According to mBJ, BaPbZr$_2$O$_6$ (space group Cm) (ε$_{biax}$ = -2.25% in the (100) plane) has a mean electron mass of 0.72 m_e.
At the DFT (r2SCAN) level, KNbSe$_3$ (space group R3m) shows a mean electron mass of 0.42 m_e.
According to WC, marcasite-type osmium diphosphide has a mean electron mass of 0.75 m_e.
At the rev-vdW-DF2 level, WMo$_3$S$_8$ (space group Pmm2) (remark: doubtful) shows a mean electron mass of 0.70 m_e.
At the DFT-PBE level, Ge2SiN4 (space group R3m) (+1.5% biaxial strain in the (0001) plane) shows a mean electron mass of 0.40 m_e.
According to DFT-PBEsol, BeZn$_3$S$_4$ (space group P3m1) has a mean electron mass of 0.21 m_e.
According to DFT-PBE, NaBiSSe (space group I4$_1$md) (ε$_{biax}$ = -0.5% in the (110) plane) (remark: doubtful: the k-points may have missed a band edge, or a crossing of bands) has a mean electron mass of 0.13 m_e.
According to DFT (r2SCAN), a 2D sheet of MgSnS$_2$ has a mean electron mass of 0.29 m_e.
According to GLLB-SC, GeBi$_3$SbTe$_7$ (space group P3m1) has a mean electron mass of 0.15 m_e.
At the DFT-PBEsol level, Ag$_2$SnCl$_6$ (space group Fm$\bar{3}$m) (keeping the K$_2$SnCl$_6$ lattice) shows a mean electron mass of 0.38 m_e.
According to DFT-PBEsol, Cs$_2$Pb$_2$Cl$_3$Br$_3$ (space group P$\bar{4}$m2) (ε$_{biax}$ = +2% in the (001) plane) has a mean electron mass of 0.26 m_e.
At the DFT-PBE level, CdZn2Te3 (space group P3m1) (-1% uniaxial strain along [1-100]) shows a mean electron mass of 0.07 m_e.
According to DFT (LDA), PbCaSn$_2$O$_6$ (space group P4/mmm) has a mean electron mass of 0.26 m_e.
According to WC, PbCdSeTe (space group P3m1) has a mean electron mass of 0.33 m_e.
Experimentally, CdSe (F-43m) has an electron mass of 0.119 m_e (film, doped, 10.5 nm, 4.2 K, cyclotron resonance). At the DFT-PBE level, zinc-blende cadmium selenide shows a mean electron mass of 0.06 m_e.
According to PBE+D3(BJ), W$_4$Se$_5$Te$_3$ (space group P3m1) has a mean electron mass of 0.47 m_e.